Fe3Co2 [R-3m] / r²SCAN / calculated band gap E_g: 0.0 eV
SiP, sheet / PBEsol+D3 / EA: 4.1 eV
HfZr3TiN5 [Imm2] / PET-MAD-S 1.6 (machine-learned potential) / Voigt–Reuss–Hill shear modulus: 134.8 GPa / Hill-averaged Young's modulus: 334.9 GPa / largest normal-mode wavenumber at the simulation cell's Brillouin-zone center: 541.2 cm^-1 / mixing energy relative to HfZr4N5 and HfTi4N5 in the Immm structure: 22.83 meV atom⁻¹
Ga4AlAs5 [Imm2] / PBE0@PBE / calculated band gap E_g: 2.1 eV; vs lab value: Al0.2Ga0.8As (alloy, F-43m): band gap = 1.76 eV (film, low temperature, -400 mV bias, photocurrent onset)
Ca2Au2Pb(100) surface [P4/mbm], film 11.7 angstroms in thickness / PBE+D3 (remark: doubtful) / density of states within about 0.2 eV of the Fermi energy: 0.472 states/eV per atom
HfZrS3Te [Cm] / r²SCAN (remark: doubtful: it includes the strain energy of another functional's geometry) / formation energy: -1.6 eV per atom
HfNb3Ti2C6(100) surface [C2/m], film 6.6 angstroms in thickness / AM05 / calculated band gap E_g: 0.0 eV
6R-TaS2 [R3m] / r²SCAN (remark: doubtful: it includes the strain energy of another functional's geometry) / formation energy: -1.2 eV per atom; vs lab value: TaS2 (P63/mmc): formation enthalpy = -354 kJ/mol (powder, Kubaschewski's thermochemical tables)